{"compound": "BaAl₂Te₄", "space_group": "I422, #97", "expt.": "BaAl2Te4 (P4/nbm): volume = 34.77 Å³/atom (diffraction)", "method": "rev-vdW-DF2", "V/N [Å3/atom]": 35.7}
{"compound": "KTlAl₂Cl₈", "space_group": "Cmmm, #65", "method": "vdW-DF-cx", "remark": "doubtful", "harmonic mean of the directional hole effective masses [m_e]": 2.362}
{"compound": "Co2PtSi6", "space_group": "Immm", "system": "-0.75% biaxial strain in the (100) plane", "method": "GGA-PBEsol", "density of states within about 0.2 eV of the Fermi energy [states/eV per atom]": 0.294, "strain energy Es [meV/atom]": 1.498, "⟨σ∥⟩ (tension positive) [GPa]": -2.260}
{"compound": "Hg₂NaAlAs₂", "space_group": "Ibam, #72", "method": "r²SCAN", "formation enthalpy [eV atom⁻¹]": -0.21}